Simulation summary

ZrSnO4 (Cmmm) by G0W0 with spin-orbit coupling -> computed energy band gap 4.45 eV
Mn3Pd7 (Cmmm) by r2SCAN meta-GGA (remark: the magnetic order is undecided) -> site magnetic moment (max.) 4.19 Bohr magnetons, saturation magnetisation μ_0M_s 0.37 T, spin polarization ratio at the Fermi energy (absolute value) 7 %, lowest energy among non-FM spin configurations, referenced to FM -52 meV per magnetic atom
HfTeS (P3m1) by r2SCAN+rVV10 -> calculated density 7.05 g/cm³, E_compound − E_competing phases 20 meV/atom, E_coh 5.46 eV atom⁻¹, density of states at the Fermi energy 0.04 per eV per atom
AlSe (R-3m) by vdW-DF3-opt2 -> net magnetization 0.00 Bohr magnetons per atom
Ca3Ga4O9 (P-1) by derived from a search for surface states (r2SCAN) -> semi-local surface gap normalised to the bulk value, E_g,surf/E_g,bulk 92 %
Ga2SnTe (I-42d) by r2SCAN meta-GGA -> heat of formation -0.19 eV atom⁻¹
CoIr4(100) slab (I4/m) by r2SCAN meta-GGA -> γ_surf 3.07 J/m²
zinc aluminum selenide (Fd-3m) by r2SCAN+rVV10 -> net magnetization 0.00 Bohr magnetons per atom
Ca4As2Se (I-42d), (100) surface by the study of adsorption in HSE06+D4 (starting from r2SCAN's structures) (remark: at this coverage) -> E_ads(H) from HSE06+D4 0.85 eV
Nb4ZnSi (P4/mcc) by r2SCAN meta-GGA -> modulus of elasticity in shear 107 GPa, modulus of elasticity 269 GPa
zircon terbium vanadate, pH: 7 by a Pourbaix diagram (r2SCAN, with tabulated energies of ions and oxides) -> Pourbaix decomposition energy at pH 7 and 1.23 V 0.00 eV atom⁻¹, atomic fraction lost to dissolution or gas evolution at pH 7 and 1.23 V (excluding O and H) 0.00 %, V(O-containing solid products)/V(parent) at pH 7, E = 1.23 V 0.0
SmZn2Ga2 (I4/mmm) by r2SCAN meta-GGA -> calculated density 7.62 g/cm³, E_compound − E_competing phases -42 meV/atom, density of states at the Fermi energy 0.23 per eV per atom
Cu8Mn7PdO16 (P-1) by r2SCAN+U (remark: the magnetic order is undecided) -> net magnetization 0.09 Bohr magnetons per atom
GeNb3Te6(010) slab (Pnma) by RPBE -> energy of adsorption of OH (GGA-RPBE) 1.58 eV
ordered Mg0.875Zn0.125Ga2SiAs4 (I-42m) by r2SCANh -> net magnetization 0.00 Bohr magnetons per atom
YMnAl (Imma), (211) surface by r2SCAN meta-GGA -> work function Φ 3.68 eV
RuW7S16 (Cm), no spin by HSE06+D3 -> computed energy band gap 0.82 eV
La36NbW5O72 (P-1) by GGA-PBEsol -> calculated density 6.67 g/cm³, E_compound − E_competing phases 7 meV/atom, density of states at the Fermi energy 0.23 per eV per atom
Li3SrP2(20-1) slab (C2/m) by r2SCAN meta-GGA -> γ_surf 0.49 J/m²
Mg2SiSe4 (I-4) by HSE06 hybrid DFT -> computed direct gap E_g^dir 3.33 eV, computed electronic band gap E_g with SOC included 3.17 eV
KScSe2 (R-3m) by r2SCAN meta-GGA -> average volume per atom 26.1 Å³/atom
Rb2NaCeBr6 (Fm-3m) by HSE06 hybrid DFT -> computed direct gap E_g^dir 4.62 eV
Lu2Fe3Al(11-23) slab (R-3m) by r2SCAN meta-GGA -> work function Φ 3.59 eV
NiGeAs (Pmn21), (110) surface, no spin by r2SCAN meta-GGA -> work function Φ 4.80 eV